Simulation summary

Crystal, Symmetry, System, experimental value, Method, Remark, Result
GeSe (germanium monoselenide), -, 2D sheet, -, HSE06@PBE, -, ionization energy 4.4 eV
trigonal AlNO4, P3_121, +3% shear strain between [0001] and [1-100], -, PET-MAD-S 1.6 (machine-learned potential), -, strain energy 1.524 meV/atom; shear stress τ 1.589 GPa
monoclinic ordered PdNiGe0.75Si1.25, Pm, -, -, r²SCAN, -, DOS within ~0.4 eV of EF 0.273 states/eV per atom
Li2TaVO6, P4/m, -, -, PBE, doubtful, electron effective mass 0.56 mₑ
rhombohedral Al4C2Ge, R3m, -, -, LDA, -, V/N 14 Å³/atom
Y6PtNi12Au4, Im-3m, -, -, PBE, -, V/N 17 Å³/atom
CsCl-type CaTl, Pm-3m, +1.12% shear strain between [001] and [110], -, PBE+D3(BJ), without LO-TO splitting, top zone-centre optical mode 141 cm-1
Sr2Co5Cd5, P-6m2, -, -, AM05, -, magnetic moment 0.5 μB/atom
monoclinic RbCu3S2, C2/m, -, -, PET-MAD-S 1.6 (machine-learned potential), -, V/N 19 Å³/atom
IrO2, P42/mnm, -, -, rSCAN, doubtful: it includes the strain energy of another functional's geometry, E − E(Pa-3) -79.99 meV/atom
Nb2CN, P4/mmm, -, -, r²SCAN, -, V/N 11 Å³/atom
geikielite (magnesium metatitanate), -, -, -, LDA, -, E − E(C2/m) -107.1 meV/atom
monoclinic LiCoF4, P2_1/c, spins alternating (001) planes, -, PBEsol, doubtful: it includes the strain energy of another functional's geometry, energy relative to the ferromagnetically initialized state -108.2 meV per Co atom
cubic Cs2Fe2O3, I2_13, -, -, PBE+U, -, V/N 25 Å³/atom
IrPtSi2, P21/m, -0.75% biaxial strain in the (100) plane, -, PBEsol, -, maximum first-shell bond length around iridium 2.961 Å; strain perpendicular to the (100) plane 0.475 %
3R-calcium disilicide, R-3m, -, "CaSi2 (layered Zintl phase, R-3m): highest zone-centre phonon = 415 cm⁻¹ (powder, Raman spectroscopy)", PET-OMat-S (machine-learned potential), without LO-TO splitting, top zone-centre optical mode 410 cm-1
tetragonal PbSnTe2, P4/mmm, "+2.4% uniaxial strain along [001], other dimensions held", -, WC, -, computed VBM–CBM gap 0.0 eV
tetragonal ordered PbSi1.5Ge2.5, I-4m2, -, -, SCAN, -, DOS within ~0.2 eV of EF 0.066 states/eV per atom
orthorhombic In6P5As, C222, -, -, PET-MAD-S 1.6 (machine-learned potential), -, θD from elastic constants 272.2 K
cotunnite-type barium dichloride, -, -0.75% biaxial strain in the (100) plane, -, PBEsol, -, strain energy 0.640 meV/atom; mean in-plane stress σ∥ (positive = tensile) -0.445 GPa
Pt6Ge2Si, P-6, "-2.4% biaxial strain in the (11-20) plane, other dimensions held", -, r²SCAN, -, DOS within ~0.2 eV of EF 0.180 states/eV per atom; mean in-plane stress σ∥ (positive = tensile) -11.61 GPa
Sr2ZrTiO6, I4/m, "+1% uniaxial strain along [001], other dimensions held", -, PBEsol, -, εs 88
trigonal Al6P5N, P31m, -1.2% biaxial strain in the (0001) plane, -, PBEsol, -, computed VBM–CBM gap 1.3 eV
tetragonal SrO (strontia), P4/nmm, -, -, r²SCAN, -, direction-averaged hole mass mh (harmonic mean) 1.492 mₑ
CsCl-type VMn, -, -, -, WC, without LO-TO splitting, top zone-centre optical mode 255 cm-1
TaSbO5, I4mm, -, -, PBEsol, without LO-TO splitting, top zone-centre optical mode 1007 cm-1
trigonal Ta2Nb3MoC6, P3m1, -, -, r²SCAN, -, V/N 11 Å³/atom
orthorhombic HfNbSi, Pnma, -, -, PBE, -, V/N 18 Å³/atom
orthorhombic La4Mn3FeSi4, Pmm2, +3% biaxial strain in the (001) plane, -, PBEsol, -, a-axis length 4.155 Å; length of lattice vector b 8.267 Å; unit-cell parameter c 6.952 Å; ρ 6.180 g/cc; average nearest-neighbor distance ⟨dNN⟩ 2.570 Å; shortest bond length from La to its first coordination sphere 2.980 Å
ferroelectric LN, R3c, at 1.5 GPa, "LiNbO3 (R3c) at ambient pressure: volume = 10.62 Å³/atom (293 K, diffraction)", PBE, -, V/N 11 Å³/atom
VNbO4, Pbcn, -, -, SevenNet-0 (machine-learned potential), without LO-TO splitting, top zone-centre optical mode 737 cm-1
SiC, Pmm2, -1.2% biaxial strain in the (010) plane, -, PBE, doubtful, strain energy 3.906 meV/atom